Computed values

tetragonal CoRh (space group P4/mmm, No. 123) by PBE -> density of states within about 0.2 eV of the Fermi level 1.269 states/eV per atom, spin polarisation near the Fermi level -29.25 %, largest spin moment on one atom 1.740 μB
monoclinic ZrTiGeSi₃(1 0 0) (space group C2, No. 5), 4.4 Å film by PBE -> density of states within about 0.2 eV of the Fermi level 0.523 states/eV per atom
tetragonal Co₂ZrSi₂(1 0 0) (space group I4/mmm, No. 139), 9.3 Å film by rev-vdW-DF2 -> density of states within about 0.2 eV of the Fermi level 0.917 states/eV per atom
tetragonal TiVFe₂ (space group P4/mmm, No. 123) by PBEsol -> density of states within about 0.2 eV of the Fermi level 0.939 states/eV per atom, mean Fermi velocity 2.481 10⁵ m/s, spin polarisation near the Fermi level 59.90 %, largest spin moment on one atom 0.544 μB
orthorhombic WMo₂Si₆ (space group Immm, No. 71) by RPBE -> density of states within about 0.2 eV of the Fermi level 0.083 states/eV per atom
trigonal SnSi₂Ge₃ (space group P3m1, No. 156) by LDA (remark: doubtful) -> density of states within about 0.2 eV of the Fermi level 0.044 states/eV per atom
Fe2CoMn (space group P4/mmm), (110) surface, 7.8 Å film by PBEsol -> density of states within about 0.2 eV of the Fermi level 1.260 states/eV per atom, spin polarisation near the Fermi level 5.31 %, largest spin moment on one atom 2.516 μB
trigonal Zr₂NbN₃(101̄0) (space group P3̄m1, No. 164), 5.5 Å film by optB88-vdW -> density of states within about 0.2 eV of the Fermi level 0.677 states/eV per atom
tetragonal Cu₂STe (space group P4mm, No. 99), atomically thin sheet, 1 layer by r2SCAN (remark: doubtful) -> density of states within about 0.2 eV of the Fermi level 0.480 states/eV per atom
TaNbN₂, (010)-cut slab, about 12 Å thick (on the ordered crystal's own axes) by PBE -> density of states within about 0.2 eV of the Fermi level 0.420 states/eV per atom
tetragonal Cu₄Zn (space group I4/m, No. 87) by r2SCAN+D4 -> density of states within about 0.2 eV of the Fermi level 0.278 states/eV per atom
rhombohedral NaLi₆Sc(101̄0) (space group R3̄m, No. 166), 4.3 Å film by RPBE -> density of states within about 0.2 eV of the Fermi level 0.816 states/eV per atom
orthorhombic Mo₂GeSi₃(0 1 0) (space group Amm2, No. 38), 6.8 Å film by r2SCAN -> density of states within about 0.2 eV of the Fermi level 0.573 states/eV per atom
orthorhombic CoPd₂Ni(1 1 0) (space group Pmm2, No. 25), 10.6 Å film by r2SCAN -> density of states within about 0.2 eV of the Fermi level 0.902 states/eV per atom, spin polarisation near the Fermi level -68.38 %, largest spin moment on one atom 2.228 μB
cubic IrAl₃(1 1 1) (space group Pm3̄m, No. 221), 8.9 Å film by PBEsol (remark: doubtful: the k-mesh, or the interpolation on it, may be too coarse) -> density of states within about 0.2 eV of the Fermi level 0.306 states/eV per atom
trigonal HfTaNb₂N₄ (space group P3m1, No. 156) by r2SCAN -> density of states within about 0.2 eV of the Fermi level 0.201 states/eV per atom
tetragonal FeCo₂ (space group I4/mmm, No. 139) by LDA -> density of states within about 0.2 eV of the Fermi level 1.089 states/eV per atom, mean Fermi velocity 2.986 10⁵ m/s, spin polarisation near the Fermi level -21.03 %, largest spin moment on one atom 2.349 μB
monoclinic TaWTe₄ (space group Cm, No. 8), atomically thin sheet, 2 layers by LDA -> density of states within about 0.2 eV of the Fermi level 0.544 states/eV per atom
B2 CoGa (space group Pm-3m), (110) surface, 6.1 Å film by r2SCAN+rVV10 -> density of states within about 0.2 eV of the Fermi level 0.846 states/eV per atom
tetragonal IrCu (space group P4/mmm, No. 123) by PBEsol -> density of states within about 0.2 eV of the Fermi level 1.502 states/eV per atom, mean Fermi velocity 3.485 10⁵ m/s
orthorhombic Hf₂Zr₃N₅(0 1 0) (space group Immm, No. 71), 4.5 Å film by PBEsol -> density of states within about 0.2 eV of the Fermi level 0.479 states/eV per atom
tetragonal SrAgCoAs₂(1 0 0) (space group P4/nmm, No. 129), 6.5 Å film by vdW-DF-C09 -> density of states within about 0.2 eV of the Fermi level 0.592 states/eV per atom
tetragonal RuFe₂Ni (space group P4/mmm, No. 123) by LDA -> density of states within about 0.2 eV of the Fermi level 1.888 states/eV per atom, mean Fermi velocity 1.696 10⁵ m/s, spin polarisation near the Fermi level -27.20 %, largest spin moment on one atom 2.460 μB
L10 NiFe by WC -> density of states within about 0.2 eV of the Fermi level 0.647 states/eV per atom, mean Fermi velocity 4.449 10⁵ m/s, spin polarisation near the Fermi level -41.01 %, largest spin moment on one atom 2.645 μB; vs expt.: NiFe (alloy, Fm-3m): ordered moment = 2.6 μB (for Fe, neutron diffuse scattering)
CaGa₂, (101̄0)-cut slab, about 8 Å thick, with Al for the outermost Ga by LDA (remark: doubtful) -> density of states within about 0.2 eV of the Fermi level 0.698 states/eV per atom
3R-niobium(IV) selenide (space group R3m, No. 160), atomically thin sheet, 4 layers by rev-vdW-DF2 (remark: doubtful: the k-mesh, or the interpolation on it, may be too coarse) -> density of states within about 0.2 eV of the Fermi level 0.916 states/eV per atom
tetragonal NbNiAl₂(1 0 0) (space group I4̄m2, No. 119), 7.6 Å film by PBEsol -> density of states within about 0.2 eV of the Fermi level 0.915 states/eV per atom
orthorhombic IrWO₅(1 1 0) (space group Amm2, No. 38), 4.1 Å film by PBE -> density of states within about 0.2 eV of the Fermi level 0.399 states/eV per atom
L10 NiPt (space group P4/mmm) by PW91 -> density of states within about 0.2 eV of the Fermi level 1.459 states/eV per atom, mean Fermi velocity 3.158 10⁵ m/s, spin polarisation near the Fermi level -53.76 %, largest spin moment on one atom 0.756 μB; vs expt.: Ni0.5Pt0.5 (alloy, Fm-3m): ordered moment = 0.28 μB (for Ni, magnetic diffuse neutron scattering)
Ni₄GeSi, (010)-cut slab, about 10 Å thick (on the ordered crystal's own axes), with Pt for the outermost Ge by PBE -> density of states within about 0.2 eV of the Fermi level 0.733 states/eV per atom
orthorhombic NiCu₂(1 0 0) (space group Immm, No. 71), 3.7 Å film by PBEsol (remark: doubtful) -> density of states within about 0.2 eV of the Fermi level 0.914 states/eV per atom
rhombohedral TiCrC₂ (space group R3̄m, No. 166) by r2SCAN+rVV10 -> density of states within about 0.2 eV of the Fermi level 0.451 states/eV per atom, mean Fermi velocity 3.068 10⁵ m/s